Simulation summary

Mg2Cd3Se5 in Cmc21; r²SCAN+rVV10; modulus of rigidity: 15 GPa; E-modulus: 41 GPa
orthorhombic cadmium diphosphide (CdP2) in Pna21; r²SCAN+rVV10; calculated smallest direct gap: 1.91 eV [measured: CdP2 (P43212): band gap 2.06 eV (single crystal, 300 K)]